Computed values

crystal, symmetry, case, observed, functional, remark, result
InN4Sc2Y, I-4m2, "(100) slab, 11.5 Å thick film", -, PET-MAD-S 1.6 (machine-learned potential), -, specific surface energy 1.15 J m-2
AgCo, P-6m2, "(11-20) slab, 4.1 Å thick film", -, LDA, -, net spin moment 0.93 μ_B/atom
m-hafnium dioxide, -, -, band gap = 5.9 eV, LDA, -, theoretical band gap 3.86 eV
NaCl-type magnesium telluride, -, "(110) slab, 16.7 Å thick film", -, PBEsol+D3(BJ), -, conduction band minimum below the vacuum level 4.33 eV
Hf2ZrSnSe8, -, sheet, -, HSE06, "doubtful: the k-points may have missed a band edge, or a crossing of bands", theoretical band gap 0.15 eV
W4S7Te, P3m1, "Cl substituting for S (site 2 of 7), 1 in 21", -, PBE+D3(BJ), -, unit-cell parameter a 3.194 Å; unit-cell edge length c 24.71 Å; mean distance between the dopant and its 3 nearest neighbours 2.536 Å; lattice volume change on a per-atom basis 0.382 %
PdSiW, Pnma, "(001) slab, 11.2 Å thick film", -, PBE, -, theoretical band gap 0.00 eV
rock salt lead(II) selenide, -, -, "volume = 28.67 Å³/atom (298 K, diffraction)", PBE, -, atomic volume 30.1 Å³/atom
sinoite (disilicon dinitride oxide), -, -, "density = 2.84 g/cm³ (sinoite, calculated from X-ray cell), a = 8.843, b = 5.473, c = 4.835 Å (diffraction, on the paper's own axes)", r2SCAN, -, calculated density 2.802 g/cm^3; average nearest-neighbour interatomic distance 1.663 Å; unit-cell parameter a 8.888 Å; length of lattice vector b 5.502 Å; unit-cell edge length c 4.856 Å; average nearest-neighbor distance around Si (CN = 4) 1.699 Å
AlAsGaSb, I212121, -, -, PBE, -, formation energy per atom -0.28 eV per atom
Ga2Zr3, P4/mbm, "(100) slab, 7.3 Å thick film", -, PBE, -, density of states N(E) averaged over approximately EF ± 0.2 eV 1.371 states/eV per atom
TiSi2 (titanium disilicide), -, "film with its surfaces parallel to the (001) planes, thickness t ≈ 8 Å", -, LDA, -, unit-cell parameter a 4.696 Å; length of lattice vector b 4.696 Å; average nearest-neighbour interatomic distance 2.495 Å; vertical distance between the top and bottom atoms 6.371 Å
ZnSiP2, P3m1, "(11-20) surface, 7.6 Å film", -, PBE, -, specific surface energy 0.45 J m-2
InAlO3, Cm, -, -, PBEsol, -, calculated density 5.678 g/cm^3; average nearest-neighbour interatomic distance 1.896 Å; unit-cell parameter a 12.05 Å; length of lattice vector b 3.136 Å; unit-cell edge length c 5.911 Å; conventional-cell β 96.12 °
h-magnesia, -, -, "MgO (Fm-3m): formation enthalpy = -600 kJ/mol (powder, tabulated experimental enthalpy)", PBE+D4, -, formation energy per atom -2.59 eV per atom
Ga3NSb2, I-4m2, "(100) slab, 5.8 Å thick film", -, RPBE, -, workfunction 4.29 eV
O4Pb3Sn, -, isolated sheet, -, r2SCAN+rVV10, doubtful: it includes the strain energy of another functional's geometry, formation energy per atom -1.31 eV per atom
TaNbCoAl, F-43m, "Mn substituting for Nb, 1 in 8", -, PBEsol, -, substitutional energy -1.59 eV
tetragonal zircon BiVO4, I41/amd, -, volume = 14.63 Å³/atom (diffraction), SevenNet-0 (machine-learned potential), -, atomic volume 14.9 Å³/atom
Al5W, P6322, "point defect Al_W^0, Al-rich case, periodic cell with 36 atoms", -, revTPSS, doubtful: it includes the strain energy of another functional's geometry, formation energy 1.09 eV
Mo2SSe7W2, P3m1, "point defect Bi_W (site 2 of 2), sublattice concentration 1/6", -, SevenNet-l3i5 (machine-learned potential), doubtful: it includes the strain energy of another functional's geometry, substitutional energy 3.38 eV
Ta8B3C, P422, -, -, r2SCAN, -, calculated density 15.41 g/cm^3; average nearest-neighbour interatomic distance 2.444 Å; unit-cell parameter a 5.726 Å; unit-cell edge length c 4.905 Å; average nearest-neighbor distance around B (CN = 10) 2.461 Å; average nearest-neighbor distance around C (CN = 10) 2.444 Å
LiNaS2, C2/m, -, -, PBEsol, -, atomic volume 18.3 Å³/atom
ScInAlGaO6, R3, -, -, MACE-MPA-0 (machine-learned potential), -, atomic volume 10.8 Å³/atom